When rubidium niobium molybdenum telluride (RbNbMo2Te3) (space group P2_1/m) is calculated with DFT-r2SCAN, the energy of formation is -0.63 eV/atom.
We ran DFT-r2SCAN on beta-Li3N (space group P63/mmc) and found that its electronic permittivity by r2SCAN is 4.84.
When rubidium bismuth fluoride (RbBi2F7) (space group P1) is calculated with DFT-r2SCAN, the net moment is 0.00 μB/atom.
When Rb3Mn2Ge2O8 (space group P1) is calculated with DFT-PBE, the net moment is 0.00 μB/atom.
When Pt2CdZnGa2 (space group P4/nmm) is calculated with DFT-r2SCAN, the shear modulus is 15 GPa and the Young's modulus is 44 GPa.
Experimentally, Hg3S2Cl2 (Pm-3n) has a band gap of 2.56 eV (powder, 295 K, diffuse reflectance). When Hg3S2Cl2 (space group C2/m) is calculated with DFT-HSE06, the theoretical least direct gap is 3.26 eV.
We ran DFT-r2SCAN on LiBe2 (space group Fd-3m) and found that its net moment is 0.00 μB/atom.
We ran r2SCAN+U on iron vanadium fluoride (FeVF4) (space group Cmmm) and found that its density is 4.10 g/cm³ and its energy above competing phases is 4 meV/atom.
When PdGeF8 (space group C2/c) is calculated with DFT-PBE, the density is 4.00 g/cm³, the energy above competing phases is 36 meV/atom and the cohesive energy is 3.40 eV/atom.
When potassium lutetium gold oxide (KLu2AuO4) (space group P-3m1) (gap: HSE06, wavelength: 589, thickness: 500) is calculated with an independent-particle absorption spectrum (r2SCAN+rVV10, shifted to HSE06's gap), the Abbe number is 16.6.
We ran r2SCAN+rVV10 on TlCu3S8 (space group R-3) and found that its net moment is 0.00 μB/atom.
We ran DFT-PBE on ScNi (space group Pm-3m) and found that its shear modulus is 46 GPa and its Young's modulus is 122 GPa.
When rubidium cerium copper fluoride (RbCeCu2F8) (space group I422) is calculated with r2SCAN+U (remark: the magnetic order is undecided), the largest atomic moment is 0.80 μB and the magnetisation is 0.06 T.
As measured, Bi2O2(TeO3) (Aem2) has a volume of 16.48 Å³/atom (diffraction). When Bi2O2(TeO3) (space group Cm) is calculated with r2SCANh, the volume is 16.3 Å³/atom.
When LuFeNi2B2 (space group Cmmm) is calculated with DFT-r2SCAN, the density is 9.63 g/cm³, the energy above competing phases is 67 meV/atom, the cohesive energy is 5.55 eV/atom and the states at Fermi level is 0.33 per eV per atom.
We ran r2SCAN+rVV10 on tantalum osmium palladium selenide (Ta14Os2PdSe2) (space group I4/mmm) (no spin) and found that its volume is 17.6 Å³/atom.
When AcMnSi (space group I41md) is calculated with DFT-r2SCAN, the theoretical least direct gap is 0.25 eV.
When lithium manganese oxide (Li2MnO2) (space group P-3m1) (compare: mixture) is calculated with DFT (LDA), the theoretical band gap in LDA is 1.42 eV.
We ran r2SCAN+rVV10 on barium platinum telluride (Ba6PtTe8) (space group Fm-3m) and found that its net moment is 0.00 μB/atom.
When CaHfN2 (space group R-3m) is calculated with r2SCAN+rVV10, the net moment is 0.00 μB/atom.
In the lab, Y3Sc2Al3O12 (Ia-3d) shows a band gap of 6.0 eV (garnet, 298 K). When yttrium scandium aluminum oxide (Y3Sc2Al3O12) (space group Ia-3d) is calculated with DFT-r2SCAN, the theoretical least direct gap is 4.96 eV.
We ran DFT-r2SCAN on Ti12O7 (space group R-3) and found that its energy of formation is -2.13 eV/atom.
Experiment gives FeVO3 (phase not stated) a saturation moment per atom of 0.03 μB (4.2 K, at 11 kG, weak net moment, vibrating coil magnetometer). When iron vanadium oxide (FeVO3) (space group Pna2_1) is calculated with r2SCAN+U, the largest atomic moment is 3.40 μB, the magnetisation is 0.00 T and the lead of parallel spins over the best other order is -10 meV per magnetic atom.
When cesium sulfide (Cs2S2) (space group Immm) is calculated with r2SCAN+rVV10, the energy of formation is -1.15 eV/atom.
When cobalt nickel boride (Co5Ni3B7) (space group Pmm2) is calculated with DFT-r2SCAN, the volume is 8.0 Å³/atom.
We ran DFT-HSE06 on Rb2BaHfSi2O8 (space group P-3m1) and found that its theoretical band gap is 5.89 eV.
Experiment gives LiH3O2 (C2/m) a highest zone-centre phonon of 3570 cm⁻¹ (diffuse-reflectance infrared spectroscopy). We ran PET-MAD, harmonic (on a structure that the potential relaxed and DFT didn't) on LiOH·H2O (space group Cm) and found that its lowest optical phonon at Γ (negative if imaginary) by a learned potential is 157 cm⁻¹, its highest phonon at Γ without the LO shift by a learned potential is 3667 cm⁻¹, its lowest phonon among the waves that double the cell (negative if imaginary) by a learned potential is 73 cm⁻¹, its most imaginary phonon (negative, or 0 if there is none) by a learned potential is 0 cm⁻¹, its top of the phonon spectrum by a learned potential is 3683 cm⁻¹ and its mean phonon frequency by a learned potential is 1012 cm⁻¹.
We ran DFT-PBE on the Ti-V-Ir-Ga compound Ti2VIr3Ga3 (space group P6_3/mcm) and found that its bulk modulus is 192 GPa.
We ran r2SCAN+U on strontium nickel oxide (Sr3Ni2O6) (space group C2/m) and found that its energy of formation is -2.16 eV/atom.
We ran DFT-r2SCAN on the (001) surface of LuNbOs2 (space group P4/mmm) and found that its work function is 2.41 eV.
We ran DFT-r2SCAN on CaCoOS (space group P6_3mc) and found that its energy of formation is -1.87 eV/atom.
When AlCrO3(AsO4) (space group P1) is calculated with r2SCAN+U, the density is 3.66 g/cm³ and the energy above competing phases is 45 meV/atom.